Compound; Symmetry; System; Method; Remark; Highest zone-center phonon frequency [cm-1]; measured
ordered InAs0.6Sb0.4; #44; -; r2SCAN meta-GGA; without LO-TO splitting; 218; -
TiTaMo6; #38; -; EAM (force field); without LO-TO splitting; 296; -
Bi2O3; #43; -; GGA-PBEsol; without LO-TO splitting; 624; -
Hf5W; #123; -; PET-OMat-S (machine-learned potential); without LO-TO splitting; 131; -
Sr6Ag3AlSn2; #5; +2% uniaxial strain along [001]; SevenNet-0 (machine-learned potential); without LO-TO splitting; 213; -
Sn3MgO4; #38; -; r2SCAN+rVV10; without LO-TO splitting; 583; -
GaB3N3As; P3m1; -; HSE12s; without LO-TO splitting; 1149; -
ZnTl2Se4; #121; -; GGA-PBEsol; without LO-TO splitting; 204; -
CsFeF6; #166; on the lattice of CsOsF6; GGA-PBEsol; without LO-TO splitting; 664; -
LaPtZn; #187; -; rev-vdW-DF2; without LO-TO splitting; 182; -
BaPt2Sn2; #139; -; r2SCAN meta-GGA; without LO-TO splitting; 173; -
La2PtGe3; #44; -; PET-OMAD-S (machine-learned potential); without LO-TO splitting; 250; -
CaTlSeCl; #160; -; rVV10; without LO-TO splitting; 213; -
Pd3Ge; #221; -; GGA-PBEsol; without LO-TO splitting; 229; -
orthorhombic YInO3; -; -; CHGNet 0.3.0+D3(BJ) (machine-learned potential); without LO-TO splitting; 585; YInO3 (P63cm): highest zone-centre phonon 611 cm⁻¹ (powder, 295 K, Raman)
Ni5Cu; #123; on the lattice of Ni5Ag; EAM (force field); without LO-TO splitting; 262; -
YHBrI; #186; at 1 GPa; MACE-MPA-0+D3(BJ) (machine-learned potential); without LO-TO splitting; 1001; -
HfZrSe2Te2; C2/m; -; r2SCAN+D3(BJ); without LO-TO splitting; 228; -
H3SBr; #160; +3% uniaxial strain along [1-100]; r2SCAN+D3(BJ); without LO-TO splitting; 2172; -
Hf3ZrGe4Sb4; #107; at 2 GPa; r2SCAN meta-GGA; without LO-TO splitting; 224; -
Y2CBr2; #166; +2.4% shear strain between [11-20] and [0001]; DFT-LDA; without LO-TO splitting; 515; -
Ag2Au; #139; +3% biaxial strain in the (001) plane; MACE-MPA-0 (machine-learned potential); without LO-TO splitting; 135; -
LaYCuZn; #216; -; r2SCAN meta-GGA; without LO-TO splitting; 135; -
MgSc2SiN4; #121; -; r2SCAN meta-GGA; without LO-TO splitting; 773; -